Simulation summary

r2SCAN+D3(BJ) run on MoF6 (P-31m), at 1.5 GPa finished: volume = 12.6 Å³/atom [experimental value: MoF6 (Pnma) at ambient pressure: volume 14.16 Å³/atom (diffraction)]
r2SCAN meta-GGA run on Cu2InAlSe4 (C2) finished: volume = 23.1 Å³/atom
DFT (PBEsol) run on Ti3ZrHf2Ge2Si (Amm2) finished: volume = 17.3 Å³/atom
DFT (PBEsol) run on ordered PbHgSe0.5Te0.75S0.75 (Pm) finished: volume = 27.3 Å³/atom
r2SCAN meta-GGA run on FeIr2Al4 (I4/mmm) finished: volume = 14.3 Å³/atom
PET-MAD-S 1.6 (machine-learned potential) run on GaIn5N5As (Cm), -2% (001) biaxial strain finished: volume = 16.1 Å³/atom
vdW-DF-C09 run on tetragonal perovskite barium titanium oxide, -2.4% [110] uniaxial strain finished: volume = 12.6 Å³/atom [experimental value: unstrained BaTiO3 (P4mm): volume 12.86 Å³/atom (diffraction)]
r2SCAN meta-GGA run on PdRhSrO6 (P312) finished: volume = 13.9 Å³/atom